First-principles data

Q: What does DFT-LDA give for the (11-20) face of AlB2-type HfB2 (P6/mmm) (film thickness 9.4 Å) (remark: doubtful: it includes the strain energy of another functional's geometry)?
A: The E_surf is 4.35 J/m^2.

Q: What does r²SCAN+rVV10 give for a neutral niobium self-interstitial in Nb2CSe2 (P-3m1) (35 atoms per supercell, pure elements as reference) (remark: doubtful)?
A: The E_f is 1.16 eV.

Task: estimate the EAM (force field) result for the (10-10) face of Ti3MoAl2 (P-3m1) (film thickness 11.6 Å).
Answer: E_surf 1.34 J/m^2

Task: estimate the HSE result for the (100) face of Sc5PSe4 (I4/m) (film thickness 12.8 Å) (remark: doubtful: it includes the strain energy of another functional's geometry).
Answer: E_surf 0.92 J/m^2

Q: What does r²SCAN give for the (010) face of GeSiCSn (Pmm2) (film thickness 9.4 Å)?
A: The average nearest-neighbour interatomic distance is 2.191 Å, the geometric slab thickness excluding atomic radii is 8.615 Å and the minimum interatomic distance is 1.931 Å.

Task: estimate the r²SCAN result for tantalum-site hafnium (4-fold site) in Ta5B2Ge (Fmmm) (1 in every 20 substituted).
Answer: density of states N(E) averaged over approximately EF ± 0.4 eV 0.357 states/eV per atom

Q: What does r²SCAN give for a neutral strontium-site vacancy in SrNiSn2Ge (I4mm) (25-atom simulation cell)?
A: The density of states N(E) averaged over approximately EF ± 0.4 eV is 0.382 states/eV per atom.

Task: estimate the DFT-LDA result for the (11-20) face of Au2AgZn (R-3m) (film thickness 4.3 Å) (remark: doubtful).
Answer: density of states N(E) averaged over approximately EF ± 0.2 eV 0.461 states/eV per atom

Q: What does r²SCAN give for molybdenum-site bismuth (3-fold site) in HfMoCN (P31m) (1 in every 9 substituted)?
A: The energy of substitution is 2.37 eV.

Q: What does GGA-PBEsol give for the (11-20) face of RhAl3 (P63/mmc) (film thickness 6.4 Å)?
A: The density of states N(E) averaged over approximately EF ± 0.2 eV is 0.340 states/eV per atom.

In the lab, undoped Li2O (Fm-3m) shows a band gap of 8.0 eV.
Q: What does r²SCAN+rVV10 give for lithium-site tin in α-Li2O (1 in every 16 substituted)?
A: The calculated largest energy gap near the Fermi level is 0.947 eV and the calculated E_LUMO − E_HOMO is 0.491 eV.

Q: What does PBEsol+DMFT give for Cu substituting for Ti in tetragonal PbTiO3 (P4mm) (1 in 8)?
A: The largest long-lived d-shell local moment in the paramagnetic state is 0.689 μ_B and the highest instantaneous on-site magnetic moment of the d electrons is 0.897 μ_B.

Q: What does DD-RSH-CAM give for Sb substituting for Mg in MgZn2WN4 (I-42m) (1 in 5)?
A: The calculated E_LUMO − E_HOMO is 1.359 eV, the net μ_spin per cell is 1 μ_B and the maximum local spin moment is 0.172 μ_B.

Q: What does GGA-PBEsol give for the (001) surface of EuMoO4 (I41/a) (8.6 Å film)?
A: The E_vac − E_VBM is 3.79 eV.

Task: estimate the r²SCAN+SOC result for a neutral interstitial carbon atom in ZrAgCu (P-6m2) (36-atom simulation cell).
Answer: density of states N(E) averaged over approximately EF ± 0.4 eV 0.572 states/eV per atom

Q: What does DFT-LDA give for the (11-20) face of Au3Sb2 (R-3m) (film thickness 5.9 Å) (remark: doubtful: it includes the strain energy of another functional's geometry)?
A: The E_surf is 0.87 J/m^2.

Task: estimate the PBEsol+SOC result for cobalt-site titanium in C15 TaCo2 (Fd-3m) (x_Ti = 6.25%).
Answer: density of states N(E) averaged over approximately EF ± 0.4 eV 1.445 states/eV per atom, net μ_spin per cell 3.479 μ_B, maximum local spin moment 0.390 μ_B and magnitude of the largest atomic orbital magnetic moment 0.043 μ_B

Task: estimate the r²SCAN+rVV10 result for the (11-20) face of TiCoAl2 (R-3m) (film thickness 8.3 Å).
Answer: magnetic moment 0.52 Bohr magnetons per atom

Q: What does GGA-PBEsol give for Mo2AlN (P63/mmc)?
A: The density of states N(E) averaged over approximately EF ± 0.4 eV is 0.702 states/eV per atom.

Q: What does PET-MAD-S 1.6 (machine-learned potential) give for YScAs (P4/nmm)?
A: The VRH shear modulus G is 57.39 GPa, the isotropic Young's modulus in the Voigt–Reuss–Hill (VRH) scheme is 137.8 GPa, the elastic modulus C11 is 137.2 GPa, the elastic modulus C12 is 60.87 GPa, the elastic modulus C13 is 33.60 GPa and the elastic modulus C33 is 160.7 GPa.

Q: What does HISS give for the (100) face of NbRh5 (Cmmm) (film thickness 7.7 Å)?
A: The density of states N(E) averaged over approximately EF ± 0.2 eV is 0.778 states/eV per atom.

Q: What does r²SCAN give for zirconium-site tantalum in HfZrSbAs (P63mc) (1 in every 8 substituted)?
A: The density of states N(E) averaged over approximately EF ± 0.4 eV is 0.290 states/eV per atom.

Task: estimate the r²SCAN+rVV10 result for zirconium-site hafnium in Tl2ZrBr6 (R-3) (1 in every 4 substituted).
Answer: cell parameter a 7.460 Å, cell length c 17.74 Å, average distance from the impurity site to the 6 nearest atoms 2.605 Å and change in average atomic volume -0.205 %

Q: What does DFT-LDA give for a neutral carbon-site vacancy (next to 6 Ti) in Ti3WAl2C2 (P3m1) (32-atom simulation cell)?
A: The density of states N(E) averaged over approximately EF ± 0.4 eV is 0.503 states/eV per atom.